{"formula": "cubic pyrochlore calcium pyrotantalate", "xc": "an optimally tuned hybrid with spin-orbit coupling", "calculated band gap [eV]": 4.7}
{"formula": "Y2NS", "sg": "R-3m", "xc": "r2SCANh", "calculated band gap [eV]": 0.0}
{"formula": "Mg2Ge3O8", "sg": "C2/m", "xc": "r2SCANh", "calculated band gap [eV]": 5.2}
{"formula": "brannerite-type copper metavanadate", "sg": "C2/m", "xc": "HSE06", "calculated band gap [eV]": 3.3}
{"formula": "In2TeS4", "sg": "I4/m", "xc": "DD-RSH-CAM with spin-orbit coupling", "calculated band gap [eV]": 2.6}
{"formula": "PbZn2SnN4", "sg": "Pmn21", "xc": "HSE06", "calculated band gap [eV]": 0.6}
{"formula": "Cd4TeS3", "sg": "Pmn21", "xc": "HSEsol", "calculated band gap [eV]": 1.8}
{"formula": "YGa2S4", "sg": "R-3m", "xc": "r2SCAN+rVV10", "calculated band gap [eV]": 0.0}
{"formula": "beta-lithium gallate", "xc": "an optimally tuned hybrid with spin-orbit coupling", "calculated band gap [eV]": 6.4, "measured": "band gap = 5.6 eV (powder, optical band gap)"}
{"formula": "Cd5TeSe4", "sg": "P3m1", "xc": "G0W0 with spin-orbit coupling", "calculated band gap [eV]": 0.8, "measured": "CdSe0.8Te0.2 (alloy, P63mc): band gap = 1.56 eV (film, optical absorption)"}
{"formula": "Tl2PbZrS4", "sg": "C2/c", "xc": "DD-r2SCANH with spin-orbit coupling", "calculated band gap [eV]": 1.4}
{"formula": "Cd2Ge3O8", "sg": "C2/m", "xc": "HSE06", "calculated band gap [eV]": 3.6}
{"formula": "MgAlON", "sg": "Pca21", "xc": "HSE06", "calculated band gap [eV]": 4.3}
{"formula": "CuCNTe", "sg": "R3m", "xc": "HSE06", "calculated band gap [eV]": 2.5}
{"formula": "BaHfN2", "sg": "P4/nmm", "xc": "r2SCAN+rVV10", "calculated band gap [eV]": 1.6, "measured": "band gap = 2.17 eV (polycrystal, optical absorption edge)"}
{"formula": "V2Si2O7", "sg": "P-1", "xc": "HSE06", "calculated band gap [eV]": 3.2}
{"formula": "9R-BaGeO3", "sg": "R-3m", "xc": "HSE06", "calculated band gap [eV]": 3.7}
{"formula": "Cu2FeSnTe4", "sg": "I-42m", "xc": "r2SCAN", "calculated band gap [eV]": 0.0}
{"formula": "ZnSnAsP", "sg": "I212121", "xc": "r2SCAN", "calculated band gap [eV]": 0.7}
{"formula": "ZrSiSe (zirconium silicon selenide)", "sg": "P4/nmm", "xc": "r2SCAN", "calculated band gap [eV]": 0.0}
{"formula": "rock-salt calcium telluride", "xc": "HSE06", "calculated band gap [eV]": 2.3, "measured": "optical gap = 4.1 eV"}
{"formula": "MgBe2Te3", "sg": "Cc", "xc": "DD-r2SCANH with spin-orbit coupling", "calculated band gap [eV]": 2.9}
{"formula": "Sr5Mo2N7", "sg": "P-1", "xc": "r2SCAN+rVV10", "calculated band gap [eV]": 1.4}
{"formula": "CaCN2 (calcium cyanamide)", "sg": "R-3m", "xc": "HSE06", "calculated band gap [eV]": 4.8}
{"formula": "Mg2C (dimagnesium carbide)", "sg": "Fm-3m", "xc": "r2SCAN", "calculated band gap [eV]": 1.1}
{"formula": "RbIn3S5", "sg": "P2/m", "xc": "HSE06", "calculated band gap [eV]": 2.1}
{"formula": "δ-gallium selenide", "sg": "P63mc", "xc": "DD-r2SCANH with spin-orbit coupling", "calculated band gap [eV]": 2.2, "measured": "GaSe (P63mc): band gap = 3.5 eV (film, 1 layer, 77 K, scanning tunnelling spectroscopy)"}
{"formula": "Mn2TeO6", "sg": "P42/mnm", "xc": "HSE06", "calculated band gap [eV]": 2.4}
{"formula": "strontianite (strontium carbonate)", "xc": "HSE06", "calculated band gap [eV]": 6.4}
{"formula": "Sn2O3 (tin sesquioxide)", "sg": "R-3", "xc": "HSE06", "calculated band gap [eV]": 3.3}
{"formula": "Cu2ZnSiSeS3", "sg": "P1", "xc": "HSE06", "calculated band gap [eV]": 2.7}
{"formula": "ZnIn2TeSe3", "sg": "P2/m", "xc": "HSE06", "calculated band gap [eV]": 1.5}